1. NbW2SeS4Cl (space group R3m): r2SCAN+rVV10 compression modulus 56 GPa
2. Sr4(CN2)N2 (space group Pnma): r2SCAN+rVV10 compression modulus 56 GPa
3. Co3Ni2Pd (space group C2/m, no. 12): DFT-r2SCAN compression modulus 210 GPa
4. Si12O23 (space group P2, no. 3): DFT-r2SCAN compression modulus 29 GPa
5. ordered Ba0.5Sr0.5F2 (space group P4/mmm, no. 123): DFT-r2SCAN compression modulus 67 GPa
6. ZrTiCo2 (space group Fm-3m): DFT-r2SCAN compression modulus 143 GPa
7. osbornite (titanium mononitride): DFT-PBEsol compression modulus 302 GPa; vs observed: bulk modulus 318 GPa (rock-salt)
8. L21 Ni2FeAl: DFT-r2SCAN compression modulus 182 GPa
9. La4Ni2ThTe8 (space group I-4, no. 82): r2SCAN+rVV10 compression modulus 56 GPa
10. Ag2Nb3S6 (space group Cmc21, no. 36): DFT-r2SCAN compression modulus 84 GPa
11. Mg3ZnN (space group Pm-3m, no. 221): DFT-r2SCAN compression modulus 79 GPa
12. TlRh3O6 (space group Cmcm, no. 63): DFT-r2SCAN compression modulus 61 GPa
13. LiAlSnF8 (space group P-1): DFT-r2SCAN compression modulus 16 GPa
14. Th4Co5AlSi14 (space group I4): DFT-r2SCAN compression modulus 131 GPa
15. lithium chromium titanium oxide (space group P4122, no. 91): r2SCAN+U compression modulus 137 GPa
16. Be3B2O3N2 (space group R3m): DFT-r2SCAN compression modulus 285 GPa
17. Ti2MoCo6Ni3 (space group R3m, no. 160): DFT-r2SCAN compression modulus 217 GPa
18. Ta3Ni4Si2 (space group Cmcm, no. 63): DFT-r2SCAN compression modulus 245 GPa
19. Cs2Ga2Te5 (space group C2/c): DFT-PBEsol compression modulus 12 GPa
20. Ti7In2SnB6N2 (space group P3m1, no. 156): DFT-r2SCAN compression modulus 171 GPa
21. Y2NiGa (space group Amm2, no. 38): DFT-PBEsol compression modulus 72 GPa
22. OsTeS (space group Pbca, no. 61): r2SCAN+rVV10 compression modulus 164 GPa
23. MgTa2F12 (space group R-3, no. 148): DFT-r2SCAN compression modulus 17 GPa
24. RhCu3H (space group P4/mmm, no. 123): DFT-r2SCAN compression modulus 180 GPa
25. Cu3Sc2AlO6 (space group P63/mcm, no. 193): DFT-r2SCAN compression modulus 160 GPa
26. K2Mg3Mo6O16 (space group P-3m1, no. 164): DFT-r2SCAN compression modulus 116 GPa
27. aluminum oxide hydroxide (space group Pnma, no. 62): DFT-r2SCAN compression modulus 135 GPa; vs observed: AlO(OH) (Pmn21): bulk modulus 152 GPa (powder, static compression)
28. Ca2TaSbO7 (space group Imma, no. 74): DFT-r2SCAN compression modulus 165 GPa
29. SrCa3LaYHf8Cu3Te6 (space group I4/mmm, no. 139): DFT-r2SCAN compression modulus 64 GPa
30. BaAu4Zn6 (space group P-6m2, no. 187): DFT-r2SCAN compression modulus 89 GPa
31. Ba2Cu3Ag14 (space group R-3m, no. 166): DFT-r2SCAN compression modulus 78 GPa
32. YNi2Si2 (space group I4/mmm, no. 139): DFT-r2SCAN compression modulus 146 GPa